First-principles data

Q: What does GGA-PBE give for Ru$_{3}$PbO$_{8}$ (Cmmm) (biaxially strained by -1.5% in the (001) plane)?
A: The average volume per atom is 11 Å³/atom.

Task: estimate the PET-MAD-S 1.6 (machine-learned potential) result for KCsAs$_{2}$F$_{12}$ (P$\bar{1}$).
Answer: average volume per atom 15 Å³/atom

Q: What does DFT-LDA give for CaMnBi2 (P4/nmm) (+3.6% biaxial strain in the (100) plane, other dimensions held)?
A: The D(E) averaged from about 0.2 eV below to about 0.2 eV above E$_{F}$ is 0.292 states/eV per atom and the maximum local spin moment is 4.231 Bohr magnetons.
As measured, unstrained CaMnBi2 (P4/nmm) has an ordered moment of 3.73 μB (for Mn, 10 K, neutron powder diffraction).

Task: estimate the GW (G₀W₀@PBEsol) result for ZnCdS$_{2}$ (R3m).
Answer: calculated band-gap energy 2.4 eV

Task: estimate the LAK result for CoFeB (Amm2) (+3% axial strain in the [100] direction).
Answer: net spin moment 1.5 μB/atom

Task: estimate the PET-OMAD-S (machine-learned potential) result for an isolated sheet of MoWS$_{3}$Se (uniaxially strained in-plane by +1.6%, normal to a shortest lattice vector).
Answer: E(ε) − E(0) 2.708 meV/atom and in-plane uniaxial stress (+ tensile, − compressive) 1.850 N/m

Q: What does r²SCAN give for InLi$_{2}$La (Fm$\bar{3}$m) (under 0.5 GPa pressure)?
A: The D(E) averaged from about 0.2 eV below to about 0.2 eV above E$_{F}$ is 0.232 states/eV per atom and the average v$_{F}$ is 4.205 10⁵ m/s.

Task: estimate the MACE-MPA-0 (machine-learned potential) result for MgSiO3 (C2/m) (+3% biaxial strain in the (100) plane, other dimensions held).
Answer: E(ε) − E(0) 22.48 meV/atom and average of the two in-plane principal stresses (tension taken as positive) 10.73 GPa

Q: What does optB86b-vdW give for Ni$_{3}$Co$_{3}$Mo$_{2}$ (Pmmm) (at the lattice parameters of Fe$_{2}$Co$_{3}$Ni$_{3}$)?
A: The total density of states (TDOS) at E$_{F}$ is 1.167 states/eV per atom.

Q: What does GGA-PBE give for GaInSe$_{2}$ (P4/mmm) (biaxially strained by +1.5% in the (001) plane)?
A: The D(E) averaged from about 0.2 eV below to about 0.2 eV above E$_{F}$ is 0.403 states/eV per atom.

Task: estimate the GGA-PBE result for La3FeO6 (P3m1).
Answer: average volume per atom 15 Å³/atom

Task: estimate the GGA-PBE result for Ni$_{2}$PdCo (Pmm2) (biaxially strained by -2.4% in the (010) plane).
Answer: D(E) averaged from about 0.2 eV below to about 0.2 eV above E$_{F}$ 1.332 states/eV per atom, average v$_{F}$ 2.334 10⁵ m/s, spin polarization around the Fermi energy -78.60 % and maximum local spin moment 1.769 Bohr magnetons